Computed values

According to PET-OMat-S (machine-learned potential), the Zr-W compound ZrW in #65 has an atomic volume of 19 Å3/atom. At the PBEsol level, PdPt$_{3}$GeSi$_{3}$ in #6 (+3% biaxial strain in the (100) plane) shows an atomic volume of 16 Å3/atom. According to PBE, Pt3NiGeSi3 in Pm (+1.6% biaxial strain in the (001) plane) has an atomic volume of 15 Å3/atom. When C (P63/mmc) is measured, the volume is 5.66 Å³/atom (diffraction). At the r2SCAN level, lonsdaleite (C) in P63/mmc shows an atomic volume of 6 Å3/atom. According to PET-OMat-S (machine-learned potential), the Co-Ni-Al compound CoNiAl$_{2}$ in #4 (at 9 GPa) has an atomic volume of 12 Å3/atom. According to PBEsol, PbZnSe$_{2}$ (lead zinc selenide) in #166 (at 1 GPa) has an atomic volume of 23 Å3/atom. According to PBE, Ti4CoAl7 in Imm2 (-1.5% biaxial strain in the (001) plane) has an atomic volume of 15 Å3/atom. At the WC level, InLiO (indium lithium oxide) in #123 shows an atomic volume of 13 Å3/atom. At the PBEsol level, PbSiGe$_{2}$ in #160 shows an atomic volume of 26 Å3/atom. According to MACE-MPA-0 (machine-learned potential), InSbSTe$_{2}$ in #6 has an atomic volume of 31 Å3/atom. At the r2SCAN level, Cs3CuF5 in P4/mbm (+1.5% uniaxial strain along [110]) shows an atomic volume of 23 Å3/atom. At the PBE level, In$_{3}$AlO$_{6}$ (indium aluminum oxide) in #146 (-0.8% uniaxial strain along [0001]) shows an atomic volume of 12 Å3/atom. According to PBE, AgCdPO$_{4}$ in #63 (-1% biaxial strain in the (001) plane) has an atomic volume of 13 Å3/atom. When GeTe (Fm-3m) is measured, the volume is 27.16 Å³/atom (diffraction). According to SevenNet-l3i5 (machine-learned potential), cubic GeTe in Fm-3m has an atomic volume of 27 Å3/atom. When Ta (P-421m) is measured, the volume is 18.41 Å³/atom (diffraction). At the PET-OMat-S (machine-learned potential) level, omega-tantalum metal shows an atomic volume of 19 Å3/atom. At the PBEsol level, La2BiAlO6 in P4/mmm shows an atomic volume of 14 Å3/atom. At the MACE-MPA-0 (machine-learned potential) level, Pb$_{3}$HfTi$_{2}$O$_{9}$ (lead hafnium titanium oxide) in #164 shows an atomic volume of 13 Å3/atom. According to PET-MAD-S 1.6 (machine-learned potential), LaNbSe$_{4}$ (lanthanum niobium selenide) in #88 (-1% biaxial strain in the (001) plane) has an atomic volume of 28 Å3/atom. At the PET-OMat-S (machine-learned potential) level, the Pt-Cu compound Pt$_{2}$Cu$_{3}$ in #166 (+2% biaxial strain in the (11-20) plane) shows an atomic volume of 14 Å3/atom. Experiment gives MoN (P63mc) a volume of 10.01 Å³/atom (diffraction). At the PBEsol level, NiAs-type molybdenum mononitride shows an atomic volume of 10 Å3/atom. At the MACE-MPA-0 (machine-learned potential) level, Hg3CdS2Te2 in P4/mmm (at 3 GPa) shows an atomic volume of 24 Å3/atom. As measured, unstrained Zr2N2S (P-3m1) has a volume of 14.43 Å³/atom (diffraction). At the PET-OMat-S+D3(BJ) (machine-learned potential) level, alpha-Zr$_{2}$N$_{2}$S (-2.4% biaxial strain in the (11-20) plane) shows an atomic volume of 14 Å3/atom. According to PET-MAD-S 1.6 (machine-learned potential), Sc2In3AlN6 in Pmm2 (at 4 GPa) has an atomic volume of 11 Å3/atom. As measured, InAs (F-43m) has a volume of 27.79 Å³/atom (diffraction). At the RPBE level, WZ indium(III) arsenide shows an atomic volume of 30 Å3/atom.